Computed values

rhombohedral FrTlCl₂ (space group R3̄m) by r²SCAN+rVV10 → cell volume per atom 37.6 Å³ per atom
orthorhombic Fr₂Li₃GaO₄ (space group Ibam) by DFT-r2SCAN → cell volume per atom 15.6 Å³ per atom
orthorhombic AmZr₂F₁₁ (space group Ibam) by DFT-r2SCAN → cell volume per atom 15.4 Å³ per atom
orthorhombic TaVW₃ (space group Cmcm) by DFT-r2SCAN → cell volume per atom 15.7 Å³ per atom
tetragonal Ca₅MgZn₂ (space group I4/mcm) by DFT-r2SCAN → cell volume per atom 31.5 Å³ per atom
orthorhombic Cs₂TcP₂ (space group Ibam) by r²SCAN+rVV10 → cell volume per atom 32.3 Å³ per atom
tetragonal Ca₅PdIn₄ (space group P4/mmm) by DFT-r2SCAN → cell volume per atom 26.8 Å³ per atom
Y6InSe3S2 (space group C2/m) by DFT-r2SCAN → cell volume per atom 24.1 Å³ per atom
orthorhombic Te₃Se (space group Cmmm) by r²SCAN+rVV10 → cell volume per atom 29.3 Å³ per atom
triclinic RbNTeO₃F₄ (space group P1̄) by DFT-r2SCAN → cell volume per atom 16.1 Å³ per atom [measured: RbNTeO3F4 (P1): volume 16.37 Å³/atom (diffraction)]
LaAlO3 (space group P-1) by DFT-r2SCAN → cell volume per atom 13.8 Å³ per atom [measured: LaAlO3 (Pm-3m): volume 11.08 Å³/atom (diffraction)]
hexagonal Zn₃InGa₃ (space group P6₃/mmc) by DFT-r2SCAN → cell volume per atom 18.2 Å³ per atom
monoclinic ordered Ta₀.₅Nb₁.₅Ru₃ (space group P2₁/m) by DFT-r2SCAN → cell volume per atom 15.4 Å³ per atom
La2Co2Ni15 (space group R-3m) by DFT-r2SCAN → cell volume per atom 12.8 Å³ per atom
tetragonal Ca₂Pd₅Cu₂Ag (space group P4/mbm) by DFT-r2SCAN → cell volume per atom 17.0 Å³ per atom
triclinic NpHCl₆ (space group P1̄) by r²SCAN+rVV10 → cell volume per atom 26.1 Å³ per atom